cubic B$_{4}$P$_{3}$N (P-43m) | GFN1-xTB (tight binding) | K$_{0}$ 196 GPa
cubic Al (aluminum) (Fm-3m), at 5 GPa | DFT-PBE | K$_{0}$ 101 GPa; vs experiment: Al (Fm-3m) at ambient pressure: bulk modulus 75 GPa (293 K)
cubic AgMo$_{3}$ (Pm-3m) | DFT (LDA) | K$_{0}$ 257 GPa
B1 cesium fluoride | DFT (LDA) | K$_{0}$ 34 GPa; vs experiment: bulk modulus 23.89 GPa (NaCl structure, 298 K, from single-crystal elastic constants)
cubic ZrPtSi (F-43m) | DFT-PBEsol | K$_{0}$ 169 GPa
rock-salt rubidium chloride | DFT-PBEsol | K$_{0}$ 17 GPa; vs experiment: bulk modulus 16.2 GPa (rock salt, single crystal, 295 K, adiabatic, ultrasonic pulse)
tetragonal WSiC$_{2}$ (P-4m2) | DFT-PBEsol | K$_{0}$ 222 GPa
TiTaN2 (P-6m2) | DFT-r2SCAN | K$_{0}$ 320 GPa
zinc-blende indium(III) phosphide, -1% biaxial strain in the (110) plane | DFT-PBEsol | K$_{0}$ 70 GPa; vs experiment: unstrained InP (F-43m): bulk modulus 71 GPa (from measured elastic constants)
rhombohedral KYS$_{2}$ (R-3m) | WC | K$_{0}$ 47 GPa
LiNO3 (R-3c) | PET-OMAD-S (machine-learned potential) | K$_{0}$ 43 GPa; vs experiment: bulk modulus 40 GPa
half-Heusler NbCoSb | DFT-PBEsol | K$_{0}$ 175 GPa
cubic CsCdH$_{3}$ (Pm-3m) | DFT-PBEsol | K$_{0}$ 40 GPa
rhombohedral Ru$_{4}$GeSi$_{3}$ (R3) | DFT-PBEsol | K$_{0}$ 221 GPa
hexagonal AlRu (P6$_{3}$/mmc) | MACE-MPA-0 (machine-learned potential) | K$_{0}$ 175 GPa; vs experiment: AlRu (Pm-3m): bulk modulus 208 GPa
rutile GeO2 (P42/mnm), started as Pnnm | DFT-PBEsol | K$_{0}$ 229 GPa; vs experiment: bulk modulus 257.6 GPa (rutile structure, 298 K, adiabatic)
tetragonal MoCoCu$_{2}$ (P4mm) | DFT-PBEsol | K$_{0}$ 207 GPa
fcc calcium | DFT-PBE | K$_{0}$ 23 GPa; vs experiment: bulk modulus 17.5 GPa (298 K)
orthorhombic VTaN$_{2}$ (Imm2) | DFT-r2SCAN | K$_{0}$ 350 GPa
trigonal MgZnTe$_{2}$ (P3m1) | DFT-PBEsol | K$_{0}$ 42 GPa
delafossite CuGaO2 (R-3m), at 5 GPa | DFT-PBEsol | K$_{0}$ 188 GPa; vs experiment: CuGaO2 (delafossite, R-3m) at ambient pressure: bulk modulus 202 GPa (powder)
CaCdC2O6 (R-3) | PET-OMAD-S (machine-learned potential) | K$_{0}$ 90 GPa
CsCl-type IrGa (Pm-3m) | DFT-PBEsol | K$_{0}$ 246 GPa
WC-type tantalum monocarbide | PET-OMAD-S (machine-learned potential) | K$_{0}$ 271 GPa; vs experiment: TaC (Fm-3m): bulk modulus 330 GPa (298 K, isothermal)
tetragonal TaRu$_{2}$Al (P4/mmm) | DFT-r2SCAN | K$_{0}$ 255 GPa
hexagonal zinc sulphide, +1.6% uniaxial strain along [0001] | DFT-PBEsol | K$_{0}$ 76 GPa; vs experiment: unstrained ZnS (P63mc): bulk modulus 76.4 GPa (single crystal)
full-Heusler LiIrGa$_{2}$, at 3 GPa | PET-OMAD-S (machine-learned potential) | K$_{0}$ 142 GPa
tetragonal W$_{2}$Ge$_{3}$ (I4/mmm) | PET-OMAD-S (machine-learned potential) | K$_{0}$ 198 GPa
B2 HfRu (Pm-3m) | DFT-PBEsol | K$_{0}$ 216 GPa
tetragonal AgAl (I4$_{1}$/amd) | DFT-PBEsol | K$_{0}$ 103 GPa
trigonal B$_{3}$AlP$_{4}$ (P3m1) | PET-OMAD-S (machine-learned potential) | K$_{0}$ 128 GPa
tetragonal BaS$_{3}$ (barium trisulfide) (P-42$_{1}$m) | PET-OMAD-S (machine-learned potential) | K$_{0}$ 40 GPa